Calculated properties

Within HSE, CsICl$_6$ (R$\bar{3}$m) is found to have a theoretical bandgap of 2.87 eV.
CuInGeS$_4$ (I$\bar{4}$) was studied in HSE, where its theoretical bandgap equals 2.41 eV.
RuSn2 (I4/mcm) (+1.6% biaxial strain in the (100) plane, other dimensions held) was studied in HSE, where its theoretical bandgap equals 0.00 eV.
Within WC, NbTaCo (Imma) is found to have a theoretical bandgap of 0.00 eV.
Within HSE, ZrRuNiZn (F$\bar{4}$3m) is found to have a theoretical bandgap of 0.00 eV.
Ba$_3$PtO$_4$ (I4/mmm) ((001) biaxial strain, ε = +0.5%) was studied in BEEF-vdW, where its theoretical bandgap equals 2.01 eV.
Within HSE, Ta$_2$O$_5$ (Cmmm) is found to have a theoretical bandgap of 3.68 eV. In experiments on Ta2O5 (Amm2), the band gap is 4.0 eV (powder, diffuse reflectance).
Within HSE, Pb4Te2BrCl3 (Cm) is found to have a theoretical bandgap of 2.36 eV.